DFT results

PET-MAD-S 1.6 (machine-learned potential) gives InRu2Pa in Fm-3m (-0.8% biaxial strain parallel to (001)) a strain energy of 0.822 meV/atom and an average of the two in-plane principal stresses (tension taken as positive) of -0.927 GPa.

optPBE-vdW gives TiSn2S6 in P-31m a Voigt–Reuss–Hill shear modulus of 16.32 GPa, an E_VRH of 41.35 GPa, a single-crystal elastic constant C11 of 104.3 GPa, a single-crystal elastic constant C12 of 32.86 GPa, a single-crystal elastic constant C13 of 11.48 GPa and a single-crystal elastic constant C33 of 22.88 GPa.

PBEsol+DMFT gives CdCr2VO6 in R3 (+1% uniaxial strain along [11-20]) a max. long-lived d moment (PM state) of 2.912 μB and a highest instantaneous on-site magnetic moment of the d electrons of 3.056 μB.

HSE predicts that In2YRbBr6 in R3 (keeping the RbYIn2Cl6 lattice) has a mean nearest-neighbour (NN) spacing of 2.890 Å and an average Br-site bond length (first coordination sphere) of 2.768 Å.

optPBE-vdW gives CTe2 in P42/mnm a harmonic mean of the directional hole effective masses of 0.599 m₀.

LDA gives PtCo in P4/nmm a single-crystal elastic constant C12 of 143.5 GPa, a single-crystal elastic constant C13 of 212.3 GPa, a single-crystal elastic constant C33 of 364.1 GPa, a single-crystal elastic constant C44 of 138.4 GPa, a largest local magnetic moment (spin contribution) of 1.761 μB and a m_L (most magnetic element) of 0.054 μB. Experiment gives PtCo (P4/mmm) an ordered moment of 1.7 μB (powder, for Co, neutron diffraction).

HSE06+D3 predicts that MgCaP2Te3Se3 in P1 has a theoretical E_g^dir of 2.290 eV.

GGA-PBEsol gives ordered CdCu2S2.5Se0.5 in P3m1 a heat of formation of -0.26 eV/atom.

r²SCAN+rVV10 gives MgPb4Se3Te2 in R-3m a theoretical E_g of 0.62 eV.

GGA-PBEsol gives Ir4MnCe2As3 in P-4m2 (remark: not the ground state) a single-crystal elastic constant C13 of 143.8 GPa, a single-crystal elastic constant C33 of 258.3 GPa, a single-crystal elastic constant C44 of 77.03 GPa, a largest local magnetic moment (spin contribution) of 2.493 μB, a ν_VRH of 0.326 and a polycrystalline longitudinal elastic wave velocity v_l of 4.651 km s⁻¹.

MACE-MPA-0 (machine-learned potential) predicts that cobalt digermanide in Cmce (+4.5% biaxial strain parallel to (100)) has a V/N of 15.4 Å³/atom.

MACE-MPA-0 (machine-learned potential) gives VTi3C2P2 in P-3m1 (+3.6% axial strain in the [0001] direction) a strain energy of 11.05 meV/atom and a longitudinal stress in uniaxial tension (+) or compression (−) of 8.175 GPa.

HSE predicts that In2CS in I-42d has a V/N of 20.6 Å³/atom.

LDA predicts that Ru3Ge in P6_3/mmc has a wavenumber of the lowest-lying optical phonon at the Brillouin zone centre (negative if imaginary) of -116.7 cm^-1.

GGA-PBEsol predicts that GeSn11 in P31m has a V/N of 33.7 Å³/atom.

GGA-PBEsol predicts that SnGe in C2/m (-3.6% biaxial strain in the (010) plane) has a V/N of 21.3 Å³/atom.